First-principles data

1. C18H24N2O4 (P-1), P = 1 GPa: PET-MAD-S 1.6+D3(BJ) (machine-learned potential) volume 8.0 Å^3/atom [experimental value: C18H24N2O4 (P-1) at ambient pressure: volume = 9.02 Å³/atom (93 K, diffraction)]
2. magnesium arsenide (C2/m): DFT-HSE06 volume 21.7 Å^3/atom [experimental value: Mg3As2 (Pn-3m): volume = 22.70 Å³/atom (diffraction)]
3. Cd3HgS2Se2 (R3m), +0.8% (11-20) biaxial strain: DFT-HSE06 volume 27.6 Å^3/atom
4. Ti3CrC4 (Cmmm): MACE-MPA-0 (machine-learned potential) volume 9.6 Å^3/atom
5. ZrPdGe4 (P2/m): DFT-PBEsol volume 18.1 Å^3/atom
6. Sr2Zr3O8 (C2/m), P = 8 GPa: r2SCAN+D3(BJ)-ATM volume 14.4 Å^3/atom
7. GdSc2ZnN (P4/mmm): MACE-MPA-0 (machine-learned potential) volume 18.7 Å^3/atom
8. AuO (P2_1/c): DFT-PBEsol volume 14.5 Å^3/atom
9. MgTaRuAu (F-43m): DFT-HSE06 volume 16.2 Å^3/atom
10. BaIr2B2 (I4/mmm): PET-OMat-S (machine-learned potential) volume 18.3 Å^3/atom
11. monoclinic benzene (C6H6) (P21/c), at 3 GPa: rVV10 volume 7.8 Å^3/atom [experimental value: C6H6 (P21/c) at ambient pressure: volume = 8.51 Å³/atom (296 K, diffraction)]
12. niobium(V) oxide (Pnma): DFT-PBEsol volume 13.9 Å^3/atom [experimental value: Nb2O5 (C2/c): volume = 11.91 Å³/atom (diffraction)]
13. HgZnSn2Sb4 (Fmm2): DFT-r2SCAN volume 33.2 Å^3/atom
14. CoZrO3 (R-3): MACE-MPA-0 (machine-learned potential) volume 12.1 Å^3/atom
15. CdMgSTe (I-4m2): PET-OMAD-S (machine-learned potential) volume 22.7 Å^3/atom
16. MnFe2Al3 (Cmmm), at 6 GPa: MACE-MPA-0 (machine-learned potential) volume 11.7 Å^3/atom
17. Ti2V2C3 (R3m), -1% biaxial strain in the (0001) plane: PET-OMat-S (machine-learned potential) volume 10.5 Å^3/atom
18. Ti2CuAl (P21/m): DFT-PBEsol volume 14.9 Å^3/atom
19. Zn8Si (I4/mmm): DFT-PBEsol volume 14.4 Å^3/atom
20. Be3Zn3S4Te2 (P3m1), -1.5% (0001) biaxial strain: DFT-HSE06 volume 19.3 Å^3/atom
21. silver(I) arsenate (P-43n), P = 8 GPa: DFT-r2SCAN volume 13.5 Å^3/atom [experimental value: Ag3AsO4 (P-43n) at ambient pressure: volume = 14.31 Å³/atom (diffraction)]
22. Sc4ZrAg (P4/mmm): PET-OMat-S (machine-learned potential) volume 23.0 Å^3/atom
23. Sn3Ge4S3Se4 (R3m): DFT-PBEsol volume 22.5 Å^3/atom
24. Mg3BN3 (P4/mmm), -1% biaxial strain in the (001) plane: DFT-HSE06 volume 10.5 Å^3/atom [experimental value: unstrained Mg3BN3 (P63/mmc): volume = 12.46 Å³/atom (diffraction)]